Simulation summary

ScAgO₂ [P6₃/mmc] (+0.5% biaxial strain in the (0001) plane) was studied in DFT (PBEsol), where its volume equals 13.6 Å³/atom.
Within r2SCAN meta-GGA, Ta₂W₄Ti [R3̄m] is found to have a volume of 16.4 Å³/atom.
BaCu₄As₂ [Cmmm] was studied in r2SCAN meta-GGA, where its volume equals 18.5 Å³/atom. When BaCu4As2 (R-3m) is measured, the volume is 18.09 Å³/atom (diffraction).
HfBe₂ [P6/mmm] was studied in r2SCAN+SOC, where its volume equals 13.0 Å³/atom.
Cs₃Rb₃H₃Br₂Cl [Cm] was studied in PET-MAD-S 1.6 (machine-learned potential), where its volume equals 36.4 Å³/atom.
Sr2MgAlIn2 [Cm] was studied in DFT (PBEsol), where its volume equals 28.0 Å³/atom.
Within HSE06+D3(BJ), Ti₃S₃Se₂Te [R3] is found to have a volume of 19.9 Å³/atom.
InCuSb [F4̄3m] was studied in HSE06 hybrid DFT, where its volume equals 22.4 Å³/atom.
Mg₃RhGa₂ [Immm] (+2% uniaxial strain along [100]) was studied in HSE06 hybrid DFT (remark: doubtful: it relaxed to a cell whose proportions differ from the given one's by over 8%), where its volume equals 18.1 Å³/atom.
Y4ScInN6 [Pm] was studied in DFT (PBEsol), where its volume equals 13.6 Å³/atom.
Within DFT (PBEsol), V2CrCo6Al3 [Immm] is found to have a volume of 11.4 Å³/atom.
Within DFT (PBEsol), HfTa₂NbC₄ [Pmmm] is found to have a volume of 11.2 Å³/atom.
hafnium molybdate (HfMo₂O₈) [P3̄m1] was studied in r2SCAN+rVV10 (remark: doubtful: it relaxed to a cell whose proportions differ from the given one's by over 8%), where its volume equals 15.0 Å³/atom.
Within EAM (force field), CuAl₅ [P2/m] is found to have a volume of 15.9 Å³/atom.
RuCuAl2 [R3m] was studied in HISS, where its volume equals 13.8 Å³/atom.
Nb₃WMo₄ [P4/mmm] was studied in HSE06 hybrid DFT, where its volume equals 16.2 Å³/atom.
ScPb₂TaO₆ [Amm2] was studied in r2SCAN meta-GGA, where its volume equals 13.8 Å³/atom.
InGa₂AsSb₂ [P3m1] (-4.5% biaxial strain in the (10-10) plane) was studied in DFT (PBEsol), where its volume equals 27.1 Å³/atom.
Within DFT (PBEsol), ordered Sn₀.₃₇₅Ge₀.₂₅Si₀.₃₇₅ [P3m1] (at 2 GPa) is found to have a volume of 24.9 Å³/atom.
Within DFT-LDA, niobium phosphide (NbP) [I4₁md] is found to have a volume of 15.3 Å³/atom.
LaScTa₂O₈ [C2] was studied in PET-MAD-S 1.6+D3(BJ) (machine-learned potential), where its volume equals 12.3 Å³/atom.
Within M06-SX, ordered Sc₀.₅Al₀.₅N [P4/nmm] is found to have a volume of 10.0 Å³/atom.
Al₄PAs₂Sb [P4̄2m] (+1.2% uniaxial strain along [110]) was studied in GFN1-xTB (tight binding), where its volume equals 22.4 Å³/atom.
Within MEAM (force field), Co₂Fe₃ [C2/m] (-2.4% biaxial strain in the (001) plane) is found to have a volume of 11.2 Å³/atom.
Bi₄Se₃O₄ [Amm2] was studied in HSE06 hybrid DFT, where its volume equals 19.7 Å³/atom.
KO₂Cl [C2/c] was studied in MACE-MPA-0 (machine-learned potential), where its volume equals 21.4 Å³/atom. Experiment gives KO2Cl (Cmcm) a volume of 18.07 Å³/atom (293 K, diffraction).
Within DFT-LDA, magnesium acetylide (MgC₂) [C2/m] is found to have a volume of 11.6 Å³/atom.
Within DFT (PBEsol), YIn₄As₅ [I4̄m2] is found to have a volume of 29.2 Å³/atom.
ordered Mg₀.₆Zn₀.₄Se [I4̄m2] (+3% uniaxial strain along [110]) was studied in r2SCAN+D3(BJ), where its volume equals 24.6 Å³/atom.
TiNbNi₂Zn₂ [P3̄m1] (at 5 GPa) was studied in DFT-LDA, where its volume equals 12.4 Å³/atom.
NbNi₂ [P6/mmm] was studied in DFT (PBEsol), where its volume equals 12.7 Å³/atom.
WMo2 [P-1] was studied in HSE06 hybrid DFT, where its volume equals 15.5 Å³/atom.